Computed values

LiIn(CO3)2 [R-3] (ion: H, by: interstitial, directions: 3) was studied in r²SCAN (on a learned potential's structures, which DFT didn't relax again where its forces were small, with any size correction from that potential's own relaxations) (remark: here with no correction for the supercell's size), where its migration barrier for interstitial H in all three directions equals 0.546 eV.
Sc5Cu2Sb [I4/mcm] was studied in DFT (PBEsol), where its magnetic moment equals 0.0 μB/atom.
Ti2CrB6 [P6/mmm] was studied in r2SCAN meta-GGA, where its formation energy equals -0.8 eV/atom.
The Ni(i) defect in MgGa2GeN4 [I-42m] was studied in r²SCAN, against HSE06's band edges, where its defect's donor level, below the conduction-band bottom equals 1.13 eV and its defect's deepest level, from the nearer band edge equals 1.20 eV.
Within an optimally tuned hybrid (PBE-based, with a spin-orbit correction), Cu2ZrSe3 [C2/m] is found to have a calculated excess of the least direct gap over the band gap, by the optimally tuned hybrid of 0.30 eV.
Sr3CoGaO6 [R-3c] (treated as non-magnetic) was studied in r2SCAN meta-GGA, where its calculated least direct gap equals 2.53 eV.
Within r²SCAN+rVV10, Li2TcF6 [P-31m] is found to have a bulk modulus of 72 GPa.
Within r2SCAN meta-GGA, ScHf4N5 [I4/m] is found to have a volume of 12 Å³/atom.
Within r2SCAN meta-GGA, YNi3P2 [C2/m] is found to have a volume of 13 Å³/atom.
the Ta4GaSi(1 0 1) surface [P4/mcc] was studied in r2SCAN meta-GGA, where its surface energy equals 2.7 J/m2.
C49 TiSi2 [Cmcm] was studied in r2SCAN meta-GGA, where its volume equals 14 Å³/atom. Experiment gives TiSi2 (Fddd) a volume of 14.14 Å³/atom (diffraction).
ThGeTe4 [Cmc2_1] was studied in r²SCAN+rVV10, where its magnetic moment equals 0.0 μB/atom.
Within r2SCAN meta-GGA, Ca3Fe4V6O24 [P-1] is found to have an energy of the cheapest swap of two unlike atoms of 0.05 eV.
Within r²SCAN+rVV10, GaSe2 [P-1] is found to have a magnetic moment of 0.0 μB/atom.
Within the study of adsorption in BEEF-vdW (on RPBE's structures), the Ti6C3N2H(1 0 0) surface [C2/m] is found to have a spread of the adsorption energy of H over BEEF-vdW's ensemble of 0.12 eV.
Sr15CaNb8O24N8 [Cm] was studied in G0W0 with spin-orbit coupling, where its calculated band gap equals 1.8 eV.
the Cd4Te3Se(1 0 2) surface [I-42m] was studied in r²SCAN+rVV10, where its ionization potential equals 5.6 eV.
Ba6Si2O [P2_1/c] was studied in DD-r²SCANH with spin-orbit coupling, where its excess of the least direct gap over the band gap by DD-r2SCANH equals 0.00 eV.
The S(i) defect in BaNi12B6 [R-3m] was studied in r2SCAN meta-GGA, where its volume that one added S atom takes up equals 18.2 Å³ and its change of the cell's net moment with one S atom added equals 0.00 μB.
NaErTi2O6 [Pmn21] was studied in HSE06 hybrid DFT (remark: 4f levels left out), where its calculated least direct gap equals 4.16 eV.
the L11 PdAg(01-12) surface was studied in r²SCAN+rVV10, where its surface energy equals 1.5 J/m2.
niobium gallium carbide MAX phase [P6_3/mmc] was studied in DFT (PBEsol), where its volume equals 14 Å³/atom.
Al2VO5 [C2/c] was studied in r2SCAN meta-GGA, where its formation energy equals -3.0 eV/atom.
Within r2SCAN meta-GGA, Ba3Ag11 [Immm] is found to have a bulk modulus of 52 GPa.